formula	space group	case	expt.	theory	remark	result
Cu2MnSiS4	I-42m	300 K	-	r²SCAN	-	lattice thermal conductivity (a) 5.7 W/(m K); lattice thermal conductivity (b) 5.7 W/(m K); lattice thermal conductivity (c) 5.3 W/(m K)
perovskite NdRhO3	Pnma	at 300 K	-	r²SCAN	-	lattice thermal conductivity 7.7 W/(m K); isotopically pure lattice thermal conductivity 7.7 W/(m K); lattice thermal conductivity in 100 nm grains 5.3 W/(m K); lattice thermal diffusivity 2.8 mm²/s; isochoric heat capacity 2.69 MJ/(m³ K); heat capacity weighted anharmonic linewidth percent of frequency 1.7
VSb3Se8	R-3m	300 K	-	r2SCAN+rVV10	metallic, and in good metals electrons carry most of the heat; the lattice part leaves out scattering by electrons, so may be too high	lattice thermal conductivity (a) 8.6 W/(m K); lattice thermal conductivity (b) 8.6 W/(m K); lattice thermal conductivity (c) 1.5 W/(m K)
lutetium disilicate (Lu2Si2O7)	C2/m	300 K	thermal conductivity = 4.4 W/(m K) (295 K), thermal conductivity = 8.7 W/(m K) (polycrystal, 295 K, steady-state thermoreflectance)	r²SCAN	-	lattice thermal conductivity (a) 11 W/(m K); lattice thermal conductivity (b) 7.1 W/(m K); lattice thermal conductivity (c) 9.2 W/(m K)